DFT results

Compound; Symmetry; System; Method; Remark; Result; observed
Pd₂Cd₃; P3̄m1; -; GGA-PBEsol; -; "density of states N(E) averaged over approximately EF ± 0.2 eV 0.380 states/eV per atom; modulus of rigidity (Hill average) 24.21 GPa; polycrystalline Young's modulus (Hill) 67.29 GPa; c11 137.3 GPa; c12 91.14 GPa; c13 67.04 GPa"; -
La₂SbTe; P4/mmm; -; HSE; -; computed electronic band gap 0.0 eV; -
Al₂GaB₆; R3̄m; -; r²SCAN; -; "mass density 3.963 g/cm³; average nearest-neighbour interatomic distance 1.961 Å; cell parameter a 5.226 Å; c lattice constant 10.02 Å; avg. distance from Al to its 12 NNs 2.412 Å; avg. distance from Ga to its 12 NNs 2.415 Å"; -
MgGeP2O8; C2/m; -1% uniaxial strain along [001]; r2SCAN+D3(BJ); -; computed smallest valence-to-conduction band gap at the same k-point 4.463 eV; -
β-Sn; I4₁/amd; -; PBEsol+D3(BJ); -; atomic volume 26 A^3/atom; volume 27.06 Å³/atom (298 K, diffraction)
ZrSn₂S₅Se; P3m1; -; HSE06+D3(BJ); -; "c13 14.34 GPa; c33 44.46 GPa; c44 13.68 GPa; Poisson's ratio (Hill) 0.233"; -
AgCd2InS4; I-42m; -3% biaxial strain in the (001) plane; HLE16; -; computed smallest valence-to-conduction band gap at the same k-point 2.155 eV; -
ordered HfSe₁.₅Te₀.₅; Cm; -; r²SCAN; -; computed smallest valence-to-conduction band gap at the same k-point 0.299 eV; -
Ti₄C₂GeAl; P6̄m2; -; SevenNet-l3i5 (machine-learned potential); -; "c44 62.96 GPa; Poisson's ratio (Hill) 0.281; longitudinal acoustic velocity (polycrystalline average) 6.956 km/s; speed of sound (shear waves, polycrystal) 3.837 km/s; Debye temperature derived from elastic moduli 531.9 K"; -
NaK3Br4; Cmmm; -; r²SCAN; -; "mass density 2.836 g/cm³; average nearest-neighbour interatomic distance 3.170 Å; cell parameter a 9.150 Å; b-axis lattice constant 12.91 Å; c lattice constant 4.560 Å; avg. distance from K to its 6 NNs 3.269 Å"; -
ordered SrS₀.₂Se₀.₈; I4/mmm; under 1 GPa; PET-MAD-S 1.6 (machine-learned potential); -; softest optical mode frequency at q = 0 (negative if unstable) 44.78 cm-1; -
BN; F-43m; +1.5% shear strain between [110] and [001]; CHGNet 0.3.0+D3(BJ) (machine-learned potential); without LO-TO splitting; highest Γ-point phonon frequency 799 cm-1; unstrained BN (zinc blende, F-43m): highest zone-centre phonon 1055 cm⁻¹ (UV Raman)
TeCl; C2/m; -; DFT-LDA; -; atomic volume 27 A^3/atom; -
RbHgBiBr3Cl3; P1; -; GGA-PBEsol; -; atomic volume 36 A^3/atom; -
LaScSe₂; P4/mmm; fixed YScSe₂ cell; GGA-PBEsol; -; electron-phonon resistivity at 300 K 33 μΩ cm; -
ordered Hf₀.₇₅Ti₀.₂₅N; Pmmm; -; r²SCAN; -; computed electronic band gap 0.0 eV; -